BeGeP2 (I-42d) | PET-OMat-S (machine-learned potential) | volume 18 Å³ per atom
C36 NbCo2 (P63/mmc), +1.6% uniaxial strain along [1-100] | PBEsol | volume 12 Å³ per atom; vs experimental value: unstrained NbCo2 (Fd-3m): volume = 12.95 Å³/atom (diffraction)
GaInC3N6 (R3c, no. 161) | MACE-MPA-0 (machine-learned potential) | volume 13 Å³ per atom
C (Fd-3m, no. 227) | PET-OMat-S (machine-learned potential) | volume 6 Å³ per atom; vs experimental value: volume = 5.67 Å³/atom (283 K, diffraction)
Sn3SiO8 (Cmmm, no. 65), +3% (100) biaxial strain | MACE-MPA-0 (machine-learned potential) | volume 12 Å³ per atom
In2NiS4 thiospinel, -1.5% axial strain in the [111] direction | SevenNet-0 (machine-learned potential) | volume 21 Å³ per atom
H2ZnSO5 (P-1) | PET-MAD-S 1.6 (machine-learned potential) (remark: doubtful) | volume 10 Å³ per atom; vs experimental value: H2ZnSO5 (C2/c): volume = 9.83 Å³/atom (diffraction)
Ge2Si5C5 (Cm), at 8 GPa | LDA | volume 12 Å³ per atom
Cd4Se3S (P-43m) | CHGNet 0.3.0 (machine-learned potential) | volume 29 Å³ per atom
Cu2Mn3O5 (R-3m, no. 166) | MACE-MPA-0 (machine-learned potential) | volume 11 Å³ per atom
ZnMgO2 (P4/mmm, no. 123), +3% (001) biaxial strain | PET-OMat-S+D3(BJ) (machine-learned potential) | volume 10 Å³ per atom
B2NP (R3m, no. 160) | PBEsol | volume 9 Å³ per atom
SnGeSi14 (P-42m, no. 111) | PBEsol | volume 21 Å³ per atom
H12CrAs4Cl2I (C2/m, no. 12) | PBEsol | volume 19 Å³ per atom
Se (R-3, no. 148) | PBE+D3(BJ) | volume 25 Å³ per atom; vs experimental value: volume = 27.51 Å³/atom (diffraction)
Al2In5Sb7 (R3m, no. 160) | MACE-MPA-0 (machine-learned potential) | volume 34 Å³ per atom